Simulation summary

Compound; Symmetry; System; Method; Computed energy band gap [eV]; experiment
Rb2AgBr7; I4/mmm; -; GW (G0W0 from PBE); 1.68; -
GaAl3Zn4Rh4Ir4; P-42m; -; r2SCAN; 0.00; -
TiBi; P63/mmc; started as NiAs type; PBEsol+DMFT; 0.00; -
Sn6AuPd; R-3; at the lattice parameters of NiAuSn6; rSCAN; 0.00; -
Cd3Bi2S2Cl8; C2/m; -; rev-vdW-DF2+U; 2.67; -
Y3Mg2; P4/mmm; under 4.5 GPa pressure; HSE06; 0.00; -
USbBi; P4/nmm; +3.6% biaxial (001) strain at constant perpendicular cell length; HISS; 0.00; -
C8H5BrN4; P-1; under 3 GPa pressure; HSE06+D3(BJ); 3.51; -
Ga4Ni2CoCa; R-3m; -; MVS; 0.00; -
NbHf2Mg2; I4/mmm; -; v2-sregTM; 0.00; -
SbAlO3; R3m; -; DD-r2SCANH; 4.93; -
β-CuCNS; P6_3mc; -; LAK; 2.32; band gap = 3.6 eV